Computed values

Cs2ScInF6 [Fm-3m] / DFT-LDA (remark: doubtful: it includes the strain energy of another functional's geometry) / enthalpy of formation -3.35 eV atom⁻¹
In2AlPSb2 [I-4m2] / DFT-LDA / K0 56 GPa
ScTaGe2Te2 [P4mm] / PET-OMat-S (machine-learned potential) / enthalpy of formation -0.52 eV atom⁻¹
NaCl-type KI / GGA-PBEsol / calculated electronic band gap 3.88 eV; vs experiment: band gap = 6.0 eV (rocksalt)
Hf2Pt2S7Se [Cm], in the unit cell of Hf2Sn2S7Se / GGA-PBEsol / average electron effective mass 0.52 m0
Se [Pm-3m] / PET-MAD-S 1.6 (machine-learned potential) / polycrystalline shear modulus in the Voigt-Reuss-Hill approximation 17.24 GPa / modulus of elasticity (Hill average) 47.97 GPa / stiffness matrix element C11 123.0 GPa / stiffness matrix element C12 48.81 GPa / stiffness matrix element C44 9.74 GPa / Voigt-Reuss-Hill Poisson ratio ν_VRH 0.391; vs experiment: Se (amorphous): Young's modulus = 10 GPa, Poisson's ratio = 0.315 (ultrasonic sound velocity); Se (gray, P3121): shear modulus = 6.46 GPa
K2GeBr6 [Fm-3m] / r²SCAN / average electron effective mass 0.33 m0
ZrHfSi4 [P2/c] / SevenNet-0 (machine-learned potential) (remark: without LO-TO splitting) / highest-frequency Γ mode without LO–TO splitting 299 cm-1
rhombohedral BaTiO3 [R3m], +0.8% biaxial strain parallel to (0001) / HSE / calculated electronic band gap 4.09 eV; vs experiment: unstrained BaTiO3 (tetragonal, P4mm): band gap = 3.3 eV
In2BP2As [Imm2] / GGA-PBEsol (remark: doubtful: the gap is so narrow that the bands may be inverted) / directional harmonic mean hole mass ⟨1/mh*⟩⁻¹ 0.116 m0
MgZn3S4 [P3m1] / GGA-PBEsol / minimum optical phonon frequency ω_min at the Γ point (imaginary modes negative) 50.27 cm-1
NaAuBr2 [R-3m], at 0.5 GPa / r²SCAN / volume per atom 24.8 A^3/atom
SrAsFeCrO6 [R3] / GGA-PBE / mass density 4.809 g/cm3 / avg. NN distance rNN 1.900 Å / cell parameter a 5.551 Å / c 14.22 Å / average distance from the Cr site to its 3 nearest neighbors 1.743 Å
ferroelectric LiNbO3 [R3c], uniaxial strain ε = -2% along [11-20] / GGA-PBEsol / volume per atom 10.4 A^3/atom; vs experiment: unstrained LiNbO3 (R3c): volume = 10.61 Å³/atom (293 K, diffraction)
TlNbSn2 [P6_3mc] / r²SCAN (remark: doubtful: it includes the strain energy of another functional's geometry) / enthalpy of formation 0.30 eV atom⁻¹
InGaPAs [P3m1] / r2SCANh / calculated minimum direct band gap 0.752 eV
Ba2TiSnO6 [Pmm2], +1% biaxial strain in the (010) plane / GGA-PBEsol (remark: doubtful) / directional harmonic mean hole mass ⟨1/mh*⟩⁻¹ 1.083 m0
Al4P3As [Amm2], +2.4% uniaxial strain along [010], other dimensions held / r²SCAN / directional harmonic mean hole mass ⟨1/mh*⟩⁻¹ 0.338 m0 / E(ε) − E(0) 5.960 meV/atom / uniaxial stress σ (positive in tension) 3.702 GPa
ScGaS2Se [P2/m] / PET-OMat-S (machine-learned potential) (remark: without LO-TO splitting) / highest-frequency Γ mode without LO–TO splitting 355 cm-1
GeHf2N4 [P2_1/m] / GGA-PBE / average electron effective mass 0.42 m0
MgZn2O3 [Cm] / HSE06@PBE / calculated minimum direct band gap 3.436 eV; vs experiment: MgZn2O3 (alloy, P63mc): band gap = 3.99 eV (film, optical transmission)
InAl3As4 [P2/m], under 2.5 GPa pressure / rev-vdW-DF2 / mean density of states in a window of roughly ±0.2 eV centred on EF 0.297 states/eV per atom
InBPBi [Pmm2] / GGA-PBE / mean density of states in a window of roughly ±0.2 eV centred on EF 0.481 states/eV per atom / ⟨vF⟩ 6.657 10⁵ m/s
KYGa2Sb2 [Pmm2], under 3 GPa pressure / PET-MAD-S 1.6 (machine-learned potential) / volume per atom 26.8 A^3/atom